Formula & Symmetry & Case & Functional & Remark & Result & experiment \\
\hline
tetragonal Ti$_3$MoNi$_2$ & P4/mmm, #123 & - & r2SCAN+rVV10 & doubtful: it includes the strain energy of another functional's geometry & formation energy -0.28 eV/atom & - \\
monoclinic CdHgSeTe & P2, #3 & point defect Al$_\text{Cd}$ (next to 1 Se and 3 Te), 1 out of 6 & r²SCAN & - & lattice constant a 7.641 Å; lattice constant b 4.364 Å; lattice constant c 10.19 Å; mean distance from the doped site to its 4 nearest neighbours 2.615 Å; change in volume per atom -1.008 % & - \\
orthorhombic Ba$_3$Cu$_2$O$_5$ & Immm, #71 & (010) slab, 6.1 Å thick layer & HSE12s+SOC & doubtful: this k-mesh is coarse for a metal & electron affinity 2.80 eV & - \\
trigonal PbVAsO$_6$ & P312, #149 & neutral point defect Li$_\text{i}$, periodic cell with 27 atoms & r²SCAN & - & net spin moment of the cell 1 μB; largest spin moment on one atom 0.312 μB & - \\
orthorhombic V$_3$Cr & Immm, #71 & (010) slab, 8.3 Å thick layer & PBEsol & - & density of states within about 0.2 eV of the Fermi level 1.283 states/eV per atom & - \\
orthorhombic MgY$_3$Pd$_2$CuAl$_2$ & Amm2, #38 & (110) slab, 3.8 Å thick layer & r²SCAN & - & mean distance to the nearest neighbour 2.604 Å; distance between the film's outermost nuclei 3.590 Å; shortest distance between two atoms 2.497 Å & - \\
hexagonal Ru$_2$B$_3$ & P6$_3$/mmc, #194 & point defect Nb$_\text{Ru}$, 1 out of 16 & r2SCAN+D3(BJ) & - & substitution energy 0.44 eV & - \\
tetragonal MgV$_2$O$_4$ & I4$_1$/amd, #141 & - & HSE06 & not the ground state & density of states within about 0.4 eV of the Fermi level 0.007 states/eV per atom; largest spin moment on one atom 1.664 μB & ordered moment = 0.7 μB (for V, neutron diffraction) \\